Computed values

When Al2AsSb [P3m1] (at 0.5 GPa) is calculated with AM05, the mean atomic volume is 25.9 Å3/atom.

We ran HSE06 on Cd3S3TeZn [Pm, monoclinic] (under biaxial strain of +0.5% in the (010) plane) (remark: without LO-TO splitting) and found that its highest optical phonon frequency at Γ is 292 cm^-1.

We ran HSE06 on β-CCuNS [R3m, rhombohedral] and found that its lattice constant a is 3.904 Å, its c-axis lattice parameter is 16.43 Å, its D_calc is 2.794 g/cm³ and its mean nearest-neighbour (NN) spacing is 1.477 Å. In experiments on it, a = 3.857, c = 16.449 Å (3-layer polytype, powder X-ray diffraction). In experiments on CCuNS (phase not stated), the density is 2.846 g/cm³.

We ran HSE06 on Cl4Ti2Zn [C2/m, monoclinic] (under 2 GPa pressure) and found that its calculated band gap E_g is 0.00 eV.

We ran r2SCAN on Y4AuZn [P4/mmm] and found that its mean atomic volume is 26.9 Å3/atom.

We ran SCAN+rVV10 on ZrTiNi2Ge4 [P4mm] (remark: doubtful: it includes the strain energy of another functional's geometry) and found that its ΔH_f is -0.61 eV atom⁻¹.

When Ba4PbTe5 [I4/mmm, tetragonal] is calculated with HSE06, the mean atomic volume is 42.0 Å3/atom.

We ran HSE06 on Mg2Cd2BeSe5 [Imm2] and found that its mean atomic volume is 25.2 Å3/atom.

We ran GW (G0W0 from r2SCAN) on Ca2In3GaTe8 [Pm] (+2.4% biaxial strain in the (010) plane) and found that its calculated band gap E_g is 1.72 eV.

When Mg2Ti3 [R-3m, rhombohedral] is calculated with PBEsol, the mean atomic volume is 18.3 Å3/atom.

We ran SevenNet-0 (machine-learned potential) on AgCdFSe [P4/nmm, tetragonal] (remark: without LO-TO splitting) and found that its highest optical phonon frequency at Γ is 264 cm^-1.

When O2V [Fm-3m, cubic] is calculated with r2SCAN, the density of states within about 0.2 eV of the Fermi energy is 0.628 states/eV per atom, the average Fermi velocity is 1.478 10⁵ m/s, the spin polarization around the Fermi energy is 99.99 % and the largest atomic spin magnetic moment is 1.057 μB.